Crystal	Space group	Theory	Result	measured
Sr2Si5N8	Pmn21	the RPA on formation and cohesion (on r2SCAN's orbitals)	cohesive energy E_coh from ACFDT-RPA 5.55 eV/atom; RPA energy of formation ΔEf -1.31 eV/atom	-
Ti3S	Cmcm	the RPA on formation and cohesion (on r2SCAN's orbitals)	cohesive energy E_coh from ACFDT-RPA 4.98 eV/atom	-
In2Se2S	I41md	the RPA on formation and cohesion (on r2SCAN's orbitals)	cohesive energy E_coh from ACFDT-RPA 3.08 eV/atom	-
NaI3O8	P-4	the RPA on formation and cohesion (on r2SCAN's orbitals)	cohesive energy E_coh from ACFDT-RPA 2.55 eV/atom; RPA energy of formation ΔEf -0.53 eV/atom	-
SrPdSb	P-6m2	the RPA on formation and cohesion (on r2SCAN's orbitals)	cohesive energy E_coh from ACFDT-RPA 3.58 eV/atom; RPA energy of formation ΔEf -0.96 eV/atom	-
D023 Al3Hf	-	the RPA on formation and cohesion (on r2SCAN's orbitals)	cohesive energy E_coh from ACFDT-RPA 4.41 eV/atom; RPA energy of formation ΔEf -0.40 eV/atom	formation enthalpy = -148 kJ/mol (powder, 300 K, high-temperature direct drop calorimetry)
Zn5Mn3	Cmmm	the RPA on formation and cohesion (on r2SCAN's orbitals)	cohesive energy E_coh from ACFDT-RPA 1.67 eV/atom	-
anhydrite-type NaClO4	-	the RPA on formation and cohesion (on r2SCAN's orbitals)	cohesive energy E_coh from ACFDT-RPA 2.57 eV/atom; RPA energy of formation ΔEf -0.57 eV/atom	cohesive energy = 2.818 eV per atom, formation enthalpy = -383.3 kJ/mol, or -0.6621 eV/atom (298 K)
Ni5Si	Cmmm	the RPA on formation and cohesion (on r2SCAN's orbitals)	cohesive energy E_coh from ACFDT-RPA 4.52 eV/atom; RPA energy of formation ΔEf -0.226 eV/atom	-
Sr4LiB3N6	Im-3m	the RPA on formation and cohesion (on r2SCAN's orbitals)	cohesive energy E_coh from ACFDT-RPA 5.01 eV/atom; RPA energy of formation ΔEf -1.22 eV/atom	-
TeSe3O9	Cc	the RPA on formation and cohesion (on r2SCAN's orbitals)	cohesive energy E_coh from ACFDT-RPA 3.13 eV/atom; RPA energy of formation ΔEf -0.72 eV/atom	-
InCa	I4/mmm	the RPA on formation and cohesion (on r2SCAN's orbitals)	cohesive energy E_coh from ACFDT-RPA 2.46 eV/atom	-